We ran r²SCAN+U on NaYCoWO6 (P21, monoclinic) and found that its Neel temperature is 7.3 K, its mean-field critical temperature is 11 K, its paramagnetic Curie–Weiss temperature is -12 K, its magnon bandwidth W is 2.2 meV, its maximum spin-wave velocity is 1.4 km s⁻¹ and its minimum spin-wave velocity is 0.78 km s⁻¹. When Na3Zn2NiF9 (P-3m1) is calculated with r²SCAN+U, the m*_DOS (electrons) is 0.51 m₀, the effective density of states at the conduction band edge at 300 K is 9e+18 cm⁻³, the energy difference from the first conduction band to the next with the same spin is 0.68 eV, the m_h* is 1.2 m₀, the valence band DOS mass is 2.6 m₀ and the 300 K effective density of valence-band states N_V is 1.1e+20 cm⁻³. When PtAsSe4 (C2/m, monoclinic) is calculated with r²SCAN+rVV10, the number of 5d electrons per platinum atom in filled states is 8.4, the Pt 5d-band center vs. E_F (occupied states) is -4.48 eV, the number of 4s electrons per arsenic atom in filled states is 1.8, the As 4s-band center vs. E_F (occupied states) is -11.15 eV, the number of 4p electrons per arsenic atom in filled states is 2.8 and the number of 4p electrons per selenium atom in filled states is 4.3. When Mn2GaN (C2/m, monoclinic) is calculated with r²SCAN, the colour parameter L* is 79, the colour parameter a* is 1, the b* coordinate in CIELAB colour space is 4 and the C*_ab is 4. When rubidium hexafluorobromate(V) (R-3m, rhombohedral) is calculated with r²SCAN, the rate of change of the band gap with pressure is -32.3 meV/GPa, the computed dE_g/d ln V is 0.59 eV, the computed derivative of the smallest direct gap with respect to ln V is 0.37 eV and the bulk modulus is 18.3 GPa. When C10H22Cl2CuN2 (C2, monoclinic) is calculated with r²SCAN+rVV10, the V/N is 8.4 A^3/atom. Experiment gives it a volume of 8.95 Å³/atom (300 K, diffraction). We ran r²SCAN+U+rVV10 on potassium hexachloromolybdate(IV) (C2/m, monoclinic) and found that its paramagnetic Curie–Weiss temperature is -2.9 K. We ran r²SCAN + spin-orbit coupling on CsAc2(IO6)(O2) (P2/m, monoclinic) and found that its SOC-induced valence-band spin splitting is 0.00 meV, its α (VB spin splitting) is 0.00 eV Å, its spin splitting of the conduction band is 0.00 meV and its spin-splitting coefficient α_CB is 0.00 eV Å. We ran r²SCAN on La3ZnGa2 (P-3m1, trigonal) and found that its average imaginary part of the interband relative permittivity (800–2500 nm) is 35. When PuNi2GeH (Cmcm) is calculated with r²SCAN, the partial DOS of Pu 6d states at E_F per eV and Pu atom is 0.34, the partial DOS of Pu 5f states at E_F per eV and Pu atom is 1.27, the partial DOS of Ni 3d states at E_F per eV and Ni atom is 0.37, the partial DOS of Ge 4s states at E_F per eV and Ge atom is 0.016, the partial DOS of Ge 4p states at E_F per eV and Ge atom is 0.30 and the partial DOS of H 1s states at E_F per eV and H atom is 0.023. When ScInSn2 (P4/mmm, tetragonal) is calculated with r²SCAN, the plasma energy ħω_p is 6.71 eV, the root mean square (RMS) electron velocity on the Fermi surface is 9.63 ×10⁵ m/s, the product of resistivity and mean free path is 11.2 ×10⁻¹⁶ Ω m², the minimum unscreened plasma frequency is 6.68 eV, the largest principal value of ω_p is 6.73 eV and the resistivity × MFP along the best axis is 11.0 ×10⁻¹⁶ Ω m². When YTi (Pbcm) is calculated with r²SCAN, the number of 4d electrons per yttrium atom in filled states is 2.1, the Y 4d-band center vs. E_F (occupied states) is -1.25 eV, the number of 3d electrons per titanium atom in filled states is 2.9 and the Ti 3d-band center vs. E_F (occupied states) is -1.18 eV. We ran HSE on Y2Br2Cl (C2/m, monoclinic) and found that its computed minimum vertical gap between the valence and conduction bands is 1.29 eV and its computed electronic band gap E_g with SOC included is 1.21 eV. We ran r²SCAN on La2Pd3AuZn4 (P-4m2, tetragonal) and found that its heat of formation is -0.65 eV/atom. When Ti2V4Zn3N3 (C2/c, monoclinic) is calculated with r²SCAN, the V_zz(Ti) is 2.05 ×10²¹ V/m², the η of the EFG at Ti is 0.23, the modulus of the titanium nuclear quadrupole coupling e²Qq/h is 12.2 MHz and the frequency of the uppermost Ti NQR line is 2.61 MHz. We ran r²SCAN+U on K5PuO6 (C2/m, monoclinic) and found that its energy above hull (E_hull) is 0.0 meV per atom and its theoretical density is 4.16 g/cm³.